DFT results

Q: What does OFR2 give for La2Ni2O5 (Pbam)?
A: The density of states within about 0.4 eV of the Fermi energy is 0.368 states/eV per atom.

Q: What does CHGNet 0.3.0 (machine-learned potential) give for Co6CuAg (Pmm2) (at 5 GPa)?
A: The volume is 12 Å³/atom.

Task: estimate the HSE06 result for CdHfF6 (R-3).
Answer: calculated minimum direct energy gap 8.438 eV

Task: estimate the PBEsol result for FeTi2Si2 (Immm) (+1.5% shear strain between [001] and [010]).
Answer: density of states within about 0.2 eV of the Fermi energy 0.720 states/eV per atom, strain energy 1.285 meV per atom and shear stress σ_s 2.023 GPa

Q: What does PBEsol give for KZn2F5 (Immm)?
A: The CBM effective mass is 0.46 m₀.

Q: What does PBEsol give for Ta2NbW8 (C2/m)?
A: The density of states within about 0.4 eV of the Fermi energy is 0.423 states/eV per atom.

Task: estimate the r2SCAN+D3(BJ) result for C16H12N2O8PtS4 (P-1) (at 4 GPa).
Answer: lattice constant a 7.355 Å, lattice parameter b 7.549 Å, cell parameter along the c axis 8.702 Å, D_calc 2.749 g/cm3, mean distance to the closest neighbouring atom 1.214 Å and shortest center-to-vertex distance in the Pt coordination polyhedron 2.280 Å
Experimentally, C16H12N2O8PtS4 (P-1) has a = 7.701, b = 8.451, c = 8.682 Å (173 K, X-ray diffraction, on the paper's own axes).

Q: What does PET-OMat-S (machine-learned potential) give for MgMn4Ga3 (R-3m)?
A: The E_form is 0.0 eV/atom.